Ag₂CdSiSe₄ in #42 | MACE-MPA-0 (machine-learned potential) | energy relative to the ordered I4̄ structure 9.712 meV per atom
YCd₄BiO₄ in #123 | LDA | elastic stiffness constant C44 28.07 GPa
HfZrCN in #8, uniaxial strain ∥ [100]: -0.8% | LDA | mean atomic volume 11.8 Å³/atom
CuGaSTe in #5 | PBEsol | calculated band gap Eg 0.26 eV
PbAl₂HfO₆ in #44 | HSE06@PBE | calculated band gap Eg 4.52 eV
RuFe₂Pt in #123, uniaxial strain ∥ [110]: -1.6% | PBEsol | a 3.786 Å | lattice parameter c 3.527 Å | mass per unit volume 13.39 g/cc | mean nearest-neighbor separation 2.587 Å | minimum first-shell coordination distance d_min of Ru 2.587 Å | longest Ru bond length in the first coordination shell 2.694 Å
TaRuCoAl in P4mm, at 4 GPa | PBE | D(E) averaged from about 0.2 eV below to about 0.2 eV above EF 0.566 states/eV per atom | mean carrier speed at the Fermi energy 3.353 10⁵ m/s
zirconium tribromide in #193, +0.8% (112̄0) biaxial strain | optB88-vdW (remark: doubtful) | D(E) averaged from about 0.2 eV below to about 0.2 eV above EF 0.411 states/eV per atom
La2MnAlO6 in P4/mmm, at 4 GPa | PBEsol | volume change -1.874 %
V₂W₅N₇ in #38, +3% shear, axes [010] and [001] | PBE | D(E) averaged from about 0.4 eV below to about 0.4 eV above EF 0.504 states/eV per atom | E(ε) − E(0) 6.475 meV per atom | shear stress component 6.969 GPa
TaNbO₅ in #31 | HSE06@PBE | calculated lowest direct bandgap 4.672 eV
Fe₂PtNi in #47 | BLYP (remark: doubtful: it includes the strain energy of another functional's geometry) | ΔHf -0.10 eV atom⁻¹
MoHf₂C₃ in #186 | PBE | net magnetic moment μ 0.08 μB per atom
Li₄Cl₃Br in #12 | MACE-MPA-0 (machine-learned potential) | compression modulus 34 GPa
Ba2AgAuP2 in P-6m2 | PET-OMat-S (machine-learned potential) | Hill-averaged shear modulus GH 31.16 GPa | Young's modulus E in the Hill approximation 78.74 GPa | elastic stiffness constant C11 112.9 GPa | elastic stiffness constant C12 39.69 GPa | elastic stiffness constant C13 31.68 GPa | elastic stiffness constant C33 77.84 GPa
tungsten trisulfide in #14 | PBE | average distance from the S site to its first coordination shell 2.286 Å
Al₅NP₂As₂ in #160, with the lattice vectors of Ga₅NP₂As₂ | PBE | mean nearest-neighbor separation 2.279 Å | average distance from the Al site to its first coordination shell 2.349 Å
Hf2VN3 in P-3m1 | PBEsol | ΔHf -1.67 eV atom⁻¹
hexagonal Li3Sb in P63/mmc | PET-OMAD-S (machine-learned potential) | mean atomic volume 19.2 Å³/atom; vs experimental value: volume = 19.88 Å³/atom (diffraction)
CaCo₂Si₄O₁₂ in #5 | LDA | net magnetic moment μ 0.21 μB per atom
Mg₄ZnO₅ in #166, -3% (101̄0) biaxial strain | vdW-DF-cx | calculated band gap Eg 3.57 eV
NaCu₃Ru₂S₆ in #12 | PBE | mean atomic volume 20.0 Å³/atom
Sc₂AsPO₈ in #119, uniaxial strain ∥ [100]: +2% | optB88-vdW | calculated lowest direct bandgap 3.795 eV
CoNi3Si8 in C2/m, +1.5% uniaxial strain along [010] | PBEsol | longest Si bond length in the first coordination shell 2.684 Å | mean strain normal to the load axis -0.412 %
NaBrF in #139 | PBE | mh* (harmonic average over directions) 1.163 m_0
SnGeSi₄N₈ in #6, uniaxial strain ∥ [001]: -3% | PBEsol | mean atomic volume 11.4 Å³/atom
Ga₂TeSe, sheet | GLLB-SC | mh* (harmonic average over directions) 0.209 m_0
W₂Mo in #69 | PET-OMat-S (machine-learned potential) | mean atomic volume 16.0 Å³/atom
LiCu3Al4O8 in C2, -0.5% biaxial strain in the (010) plane | rigid-ion Morse (force field) | mean atomic volume 9.6 Å³/atom
Mg₂InVO₆ in #9, +2% (001) biaxial strain | WC | calculated lowest direct bandgap 1.972 eV
Sr₂AsVO₆ in #123, with the lattice vectors of Sr₂SbVO₆ | PBEsol | calculated band gap Eg 0.00 eV
WMoTe₄ in #187 | PBE | calculated band gap Eg 0.77 eV